Computed values

- Ni₅Pd₂Co₂ [C2/m, #12]: BLYP magnetization M 0.8 μB per atom
- beta-indium monoselenide [P6₃/mmc, #194], Na_In, 1 in 16: DD-RSH-CAM computed widest DOS gap near the Fermi level EF 0.928 eV, computed HOMO-LUMO gap 0.928 eV [observed: undoped InSe (P63/mmc): band gap = 1.34 eV (single crystal, 17 K, optical absorption edge)]
- Ag₂BeSiSe₄ [I-4, #82]: HSE06 hybrid DFT effective mass of electrons 0.17 mₑ
- InAl3Sb4 [Cm], (010) surface, 6.6 Å film: HSE06 hybrid DFT computed energy gap 0.6 eV
- AlCu₅Co (100) surface [I4mm, #107], 5.2 Å film: HSE06 hybrid DFT (remark: doubtful: the cells may differ in a second way, such as a distortion that only some of them made, so their differences needn't come from the stated change) vacuum work function 4.5 eV
- cubic magnesium germanide, Sb_Mg, 1 in 32: DFT (PBEsol) energy of substitution 1.8 eV
- alpha-tungsten diphosphide, Ta_W, 1 in 12: PET-OMAD-S (machine-learned potential) energy of substitution -0.9 eV
- CuPd₂Pt₃ (10-10) surface [P-3m1, #164], 9.4 Å film: MACE-MPA-0 (machine-learned potential) surface energy 1.8 J/m²
- TaHfS₂Se₂ [P-3m1, #164], I_Se, 1 in 8: HSE03 DOS within ~0.4 eV of EF 0.263 states/eV per atom
- Pt₂Nb₃Zr₃ [R32, #155]: DFT (PBEsol) average volume per atom 18 Å^3/atom
- cubic lithium sulfide (110) surface, 4.0 Å film: HSE06@PBE computed energy gap 4.3 eV
- GaAlYLa [I-4m2, #119]: HSEsol DOS within ~0.4 eV of EF 0.326 states/eV per atom
- Ta8Pt [I4/mmm], (100) surface, 14.4 Å film: optB88-vdW (remark: doubtful: it includes the strain energy of another functional's geometry) surface energy 3.3 J/m²
- GaCo₂Ir₂Mn₂Si [P-4m2, #115], Sn_Ga, 1 in 4: DFT (PBEsol) DOS within ~0.4 eV of EF 0.410 states/eV per atom, spin polarization near the Fermi level 69.29 %, total spin moment ms of the cell 37.02 Bohr magnetons, largest local spin magnetic moment μ_spin 3.342 Bohr magnetons
- Ca2NF [Fd-3m], (001) surface, 9.9 Å film: r2SCAN meta-GGA IP 3.0 eV
- Ti₃TeSe₂ [C2/m, #12]: MACE-MPA-0 (machine-learned potential) (remark: doubtful: it includes the strain energy of another functional's geometry) ΔE_mix vs. P4/nmm TiTe and P4/nmm TiSe 11.59 meV per atom
- TiZrHf₂S₈ [P3m1, #156], neutral v_Hf (site 1 of 2), 36-atom cell, from the pure elements: r2SCAN+D3(BJ) formation energy E_f 8.0 eV
- Nb2V2C3 [R3m]: DFT-LDA DOS within ~0.4 eV of EF 0.611 states/eV per atom
- InCuAg₃ (100) surface [Pnma, #62], 13.9 Å film: DFT (PBEsol) surface energy 1.2 J/m²
- Zn₂BaSi₂O₇ [Cmcm, #63], Sb_Si, 1 in 4: mBJ (remark: doubtful) computed widest DOS gap near the Fermi level EF 1.891 eV
- Cu3AsSe4 [P-43m]: r2SCAN+D4 E_f -0.2 eV atom⁻¹ [observed: Cu3AsSe4 (I-42m): formation enthalpy = -150 kJ/mol (at 298 K, by electromotive force measurements)]
- Ga₂Ag₄Mg₂OF₁₃ [Pm, #6], far pair: r2SCAN+rVV10 computed widest DOS gap near the Fermi level EF 1.801 eV, computed HOMO-LUMO gap 0.126 eV
- LaAgSb2 [P4/nmm], (100) surface, 4.4 Å film: r2SCAN meta-GGA (remark: doubtful) DOS within ~0.2 eV of EF 0.319 states/eV per atom
- ordered Cd₀.₂₅Zn₀.₇₅O [I-42m, #121]: DFT (PBEsol) shear modulus (VRH average) 31.87 GPa, modulus of elasticity (Hill average) 88.58 GPa, elastic constant C11 157.5 GPa, elastic constant C12 124.1 GPa, elastic constant C13 123.2 GPa
- Al₅AuRu₄ [P4/mmm, #123]: MACE-MPA-0 (machine-learned potential) E_f -0.6 eV atom⁻¹
- CdCa₂I₆ [P-31m, #162]: rVV10 elastic constant C13 10.24 GPa, elastic constant C33 24.12 GPa, elastic constant C44 6.32 GPa, isotropic Poisson ratio (VRH) 0.294
- Cs2Cu2ZrTe4 [C222], Hf substituting for Zr, 1 in 4: DFT (PBEsol) computed widest DOS gap near the Fermi level EF 1.157 eV, computed HOMO-LUMO gap 1.157 eV
- gallium tantalate (010) surface [Pbcn, #60], 17.4 Å film: r2SCAN+D3(BJ) surface energy 1.5 J/m²
- PdPt₄Co (110) surface [P4/mmm, #123], 7.7 Å film: WC magnetization M 0.5 μB per atom
- SnWV [I4/mmm, #139]: r2SCAN meta-GGA length of lattice vector a 3.182 Å, c-axis length 21.25 Å
- RuLaSi₂ [P2₁/m, #11]: rev-vdW-DF2 computed energy gap 0.0 eV
- Pt₃CaP [Pm, #6], neutral Pt_Ca, 30-atom cell: HSE06 hybrid DFT DOS within ~0.4 eV of EF 0.304 states/eV per atom